Calculated properties

Within rev-vdW-DF2, rhombohedral GaBiSe2Te (No. 160) is found to have an atomic volume of 28.1 Å³ per atom.
Within SevenNet-l3i5 (machine-learned potential), trigonal TiTa2C3 (No. 164) ((11-20) biaxial strain, ε = -1.5%) is found to have an atomic volume of 10.7 Å³ per atom.
Within TPSS, monoclinic Sn2Zn2GeO8 (No. 12) is found to have an atomic volume of 12.7 Å³ per atom.
Within r2SCAN, SnGeTe4 (Cmc21) is found to have an atomic volume of 33.1 Å³ per atom.
Within PET-OMAD-S (machine-learned potential), orthorhombic AgMo (No. 65) (under uniaxial strain of -3% in the [100] direction) is found to have an atomic volume of 15.7 Å³ per atom.
rhombohedral ordered Na0.5Li0.5SbF6 (No. 166) was studied in PBE, where its atomic volume equals 17.3 Å³ per atom.
orthorhombic ordered Sc0.25In0.25Al0.25Ga0.25N (No. 74) was studied in PBEsol, where its atomic volume equals 10.4 Å³ per atom.
Measurements on AgAl (R-3m) find a volume of 17.18 Å³/atom (diffraction). tetragonal AgAl (No. 129) was studied in RPBE, where its atomic volume equals 17.5 Å³ per atom.
Within LDA, orthorhombic AlB3N2As2 (No. 25) is found to have an atomic volume of 13.0 Å³ per atom.
Within PBEsol, tetragonal In2LuGe (No. 123) is found to have an atomic volume of 21.6 Å³ per atom.
cubic InAgPdRe (No. 216) was studied in revPBE, where its atomic volume equals 17.7 Å³ per atom.
RuCo2NiSi8 (Cm) (at 4 GPa) was studied in r2SCAN, where its atomic volume equals 12.9 Å³ per atom.